Calculated properties

Calculations on Sc5Ir in No. 12 with r²SCAN yield a ΔHf of -0.40 eV/atom.

With GGA-PBEsol, we obtain for In3Al2AsSb4 in No. 160 (+1% biaxial strain parallel to (10-10)) a ΔE vs. the undeformed cell of 1.611 meV atom⁻¹ and an avg. in-plane stress (+ = tension) of 0.855 GPa.

Calculations on 4H-silicon carbide with GGA-PBEsol (remark: without LO-TO splitting) yield a maximum zone-center phonon frequency (no LO-TO splitting) of 907 cm⁻¹. When SiC (3-layer polytype, F-43m) is measured, the highest zone-centre phonon is 795 cm⁻¹ (Raman).

With rev-vdW-DF2, we obtain for HfNH in No. 216 a calculated band gap Eg of 1.98 eV.

Calculations on Ru2Ni in No. 139 with r2SCAN+SOC yield a volume per atom of 12.6 A^3/atom.

Calculations on Ge2BiSbTe5 in No. 160 with vdW-DF3-opt1 yield a ΔHf of -0.11 eV/atom.

With GGA-PBEsol, we obtain for Pb3Ge2Sn in P3m1 a volume per atom of 33.0 A^3/atom.

With HSE, we obtain for CaTiB4 in No. 191 a minimum optical phonon frequency ω_min at the Γ point (imaginary modes negative) of 217.6 cm⁻¹.